Calculated properties

Within DFT (LDA), Sn$_2$CdO$_2$Cl$_2$ (space group C2/m) is found to have a volume of 20 Å³/atom. SnGe2Si5 (space group Pmm2) (-1.2% biaxial strain in the (100) plane) was studied in DFT-PBEsol (remark: without LO-TO splitting), where its top optical phonon equals 473 cm-1. Ag$_2$Cu$_3$Zn (space group P4/mmm) was studied in DFT-r2SCAN, where its density equals 9.494 g/cm³, its mean distance to the nearest neighbour equals 2.617 Å, its lattice constant a equals 2.788 Å, its lattice constant c equals 10.62 Å and its mean distance from the Cu site to its first shell of neighbours equals 2.721 Å. Within HSE06+BSE, powellite (calcium molybdate) (under biaxial strain of +1% in the (110) plane) is found to have a binding energy of the lowest direct exciton of 1.448 eV, an energy of the lowest bright exciton of 3.951 eV and a refractive index at 589 nm with excitons of 2.069. In experiments on unstrained CaMoO4 (powellite, tetragonal, I41/a), the refractive index is 1.974 (at 589 nm). Within mBEEF, zinc-blende aluminum nitride (under biaxial strain of +1.5% in the (001) plane) is found to have a calculated smallest direct gap of 4.871 eV. As measured, AlN (F-43m) has a smallest direct gap of 5.93 eV (film, spectroscopic ellipsometry). TaNiCuAl (space group F-43m) was studied in WC, where its energy of formation equals -0.3 eV/atom. Ga$_4$In$_2$PSb$_5$ (space group P3m1) (under biaxial strain of -1.2% in the (11-20) plane) was studied in DFT-HSE06, where its calculated smallest direct gap equals 0.228 eV. Within GW (G₀W₀@r2SCAN), BaAg2GeSSe3 (space group P1) (-2% uniaxial strain along [100]) is found to have a calculated smallest direct gap of 1.574 eV. Within AM05, PtB (space group I4/mmm) is found to have a density of states within about 0.4 eV of the Fermi level of 0.112 states/eV per atom. TlAuI$_2$ (space group C2/m) (uniaxial strain ε = -1% along [001]) was studied in SCAN+rVV10, where its energy relative to the unstrained cell equals -0.300 meV/atom and its uniaxial stress, positive in tension equals 0.058 GPa. Hf$_2$ZrSnSe$_8$ (space group P3m1) was studied in DFT (LDA) (remark: doubtful: the gap is so narrow that the bands may be inverted), where its hole mass (harmonic mean over directions) equals 0.254 m_e. antiperovskite tetramanganese nitride (at 6 GPa) was studied in DFT-HSE06 (remark: without LO-TO splitting), where its top optical phonon equals 605 cm-1. Within HISS, t-hafnium oxide (under biaxial strain of +1.2% in the (100) plane) is found to have a calculated band gap of 7.1 eV. Experiment gives unstrained HfO2 (phase not stated) a band gap of 5.5 eV. HfWSi$_2$C$_4$ (space group P3m1) was studied in SG4, where its energy of formation equals 0.1 eV/atom. Sc2SiGeSe6 (space group R3) was studied in optPBE-vdW, where its energy of formation equals -1.0 eV/atom. Within DFT-PBEsol, TiNbRu$_4$Al$_2$ (space group P4/mmm) is found to have a bulk modulus of 238 GPa.